According to DD-r²SCANH, ScInN2 (space group R-3m) has a computed electronic band gap of 2.14 eV.
At the HISS level, BaEuRu2Ir2Ge4 (space group C222, #21) shows a computed electronic band gap of 0.00 eV.
According to BEEF-vdW, Ga2AlAs3 (space group I-4m2, #119) has a computed electronic band gap of 0.58 eV.
At the HSE level, Cu3Al (space group R-3m, #166) shows a computed electronic band gap of 0.00 eV.
At the DFT-LDA level, Ca2SnTe3 (space group Immm, #71) (ε_[010] = +2%, uniaxial) shows a computed electronic band gap of 1.10 eV.
At the HSE level, NaTe (space group P63/mmc, #194) shows a computed electronic band gap of 1.00 eV.
Experimentally, unstrained RuAsP (phase not stated) has an optical gap of 0.8 eV (298 K, approximate, sintered powder, diffuse reflectance). At the TPSS level, RuAsP (space group Pmn21, #31) (+2% equibiaxial strain in (001)) shows a computed electronic band gap of 0.40 eV.
Experiment gives Ba2BiTaO6 (R-3) a band gap of 3.2 eV (film, 40 nm, optical absorption). At the HSE level, monoclinic Ba2BiTaO6 (ε_[001] = -1%, uniaxial) shows a computed electronic band gap of 3.56 eV.
At the DSH level, Ca2CdC3N6 (space group C2/m) shows a computed electronic band gap of 5.36 eV.
According to DD-PBE0, BaO2 (space group C2/m, #12) (cell parameters taken from SrO2) has a computed electronic band gap of 4.49 eV.
At the r²SCAN level, Be3CdZn2S6 (space group P3m1) shows a computed electronic band gap of 2.42 eV.
At the HSE level, BaPtTe (space group I41md) (remark: doubtful: the gap is so narrow that the bands may be crossed or inverted) shows a computed electronic band gap of 0.13 eV.
At the HSE level, ZrAuCu4 (space group F-43m, #216) (+0.8% equibiaxial strain in (111)) shows a computed electronic band gap of 0.00 eV.
According to DFT-LDA, MgSeS (space group Cm, #8) has a computed electronic band gap of 0.20 eV.
At the HSE level, Ti2In (space group Cmcm, #63) (-0.75% equibiaxial strain in (001)) shows a computed electronic band gap of 0.00 eV.
According to HSE, RbKHgP (space group P63mc, #186) (cell parameters taken from RbKNaP) has a computed electronic band gap of 0.00 eV.
At the PBEsol+DMFT level, PdB2O4 (space group C2/c, #15) shows a computed electronic band gap of 2.15 eV.
According to r²SCAN-L, Pd3Al (space group Immm, #71) has a computed electronic band gap of 0.00 eV.
As measured, unstrained HfS2 (P-3m1) has a band gap of 1.96 eV (indirect). At the r²SCAN+D3(BJ) level, 1T-HfS2 (+0.5% equibiaxial strain in (0001)) shows a computed electronic band gap of 1.39 eV.
At the HSE level, LaTaO4 (space group C2/c) shows a computed electronic band gap of 5.69 eV.
At the HSE level, MgPbSeS (space group I41md, #109) shows a computed electronic band gap of 1.67 eV.
At the mBJ level, GaAlN2 (space group P-4m2) (-0.8% biaxial strain in the (001) plane) shows a computed electronic band gap of 3.85 eV.
At the HSE level, changchengite (IrBiS) shows a computed electronic band gap of 1.60 eV.
According to HSE, Cd3In2O6 (space group R3m, #160) has a computed electronic band gap of 1.40 eV.
At the PBEsol0 level, ScGa2Cu3O6 (space group C2/m, #12) shows a computed electronic band gap of 3.56 eV.
According to HSE12s, Ba2Ag2Al (space group Immm) has a computed electronic band gap of 0.00 eV.
According to DFT-LDA, Cu3AgCl4 (space group I-42m, #121) (+1.6% equibiaxial strain in (001)) has a computed electronic band gap of 0.22 eV.
According to HSE, CaCu4P2 (space group R-3m, #166) has a computed electronic band gap of 0.00 eV.
When BP (F-43m) is measured, the band gap is 2.0 eV (298 K). According to r²SCANh, wurtzite BP (space group P63mc, #186) has a computed electronic band gap of 1.71 eV.
According to GGA-PBEsol, Ca3BBiO3 (space group P63/mmc, #194) (cell parameters taken from Ca3BSbO3) has a computed electronic band gap of 2.03 eV.
At the HSE level, CuHg2BS4 (space group I-4) (-0.75% uniaxial strain along [100]) shows a computed electronic band gap of 1.33 eV.
At the mBJ level, cubic perovskite MgTlF3 shows a computed electronic band gap of 5.33 eV.